Task: estimate the r2SCAN+D3 result for orthorhombic YF3 (Pnma).
Answer: a 6.373 angstrom, b 6.846 angstrom and unit cell dimension c 4.354 angstrom
Experiment gives it a = 6.354, b = 6.854, c = 4.395 Å (diffraction, on the paper's own axes).

Q: What does PBE+D3 give for SiP2O7 (Pa-3, No. 205)?
A: The a is 7.692 angstrom.
Measurements on it find a = 7.48 Å (K6_1 type).

Q: What does revTPSS give for Cs2HgCl4 (Pnma, No. 62)?
A: The a is 9.941 angstrom, the b is 7.732 angstrom and the unit cell dimension c is 14.145 angstrom.
When it is measured, a = 9.82, b = 7.607, c = 13.422 Å (orthorhombic, 300 K, powder XRD, on the paper's own axes).

Task: estimate the revPBE result for K2WO4 (C2/m, No. 12).
Answer: a 12.795 angstrom, b 6.435 angstrom, unit cell dimension c 7.857 angstrom and lattice angle β 116.18 °
In experiments on it, a = 12.39, b = 6.105, c = 7.56 Å (crystal structure determination, on the paper's own axes).

Task: estimate the OFR2 result for L12 Pd3Sn.
Answer: a 3.979 angstrom
When it is measured, a = 3.968 Å (297 K, X-ray diffraction).

Q: What does OFR2 give for RhGa3 (P42/mnm, No. 136)?
A: The a is 6.452 angstrom and the unit cell dimension c is 6.542 angstrom.
Experiment gives it a = 6.481, c = 6.527 Å (powder XRD).

Task: estimate the vdW-DF-cx result for SrFe2As2 (I4/mmm, No. 139).
Answer: a 3.882 angstrom and unit cell dimension c 11.897 angstrom
When SrFe2As2 (I4/mmm) is measured, a = 3.928, c = 12.392 Å (tetragonal ThCr2Si2-type (122), powder X-ray diffraction).

Task: estimate the r2SCAN-L result for Tl4Nb2S11 (P-1, No. 2).
Answer: a 8.020 angstrom, b 9.012 angstrom, unit cell dimension c 13.346 angstrom, α 72.12 °, lattice angle β 88.85 ° and angle between the a and b axes 85.29 °

Q: What does PBE0 give for cubic perovskite RbMnF3?
A: The a is 4.256 angstrom.
Experimentally, RbMnF3 (Pm-3m) has a = 4.25 Å.

Task: estimate the revPBE+D3 result for B19 TiPt.
Answer: a 4.543 angstrom, b 2.723 angstrom and unit cell dimension c 4.780 angstrom
Measurements on it find a = 4.59 Å (powder, X-ray diffraction, on the paper's own axes).

Task: estimate the MS2 result for Hf2InC MAX phase.
Answer: a 3.292 angstrom and unit cell dimension c 14.706 angstrom
Measurements on it find a = 3.31 Å (powder, X-ray diffraction).

Task: estimate the LAK result for ZrB12 (Fm-3m, No. 225).
Answer: a 7.413 angstrom
In the lab, it shows a = 7.408 Å (cubic).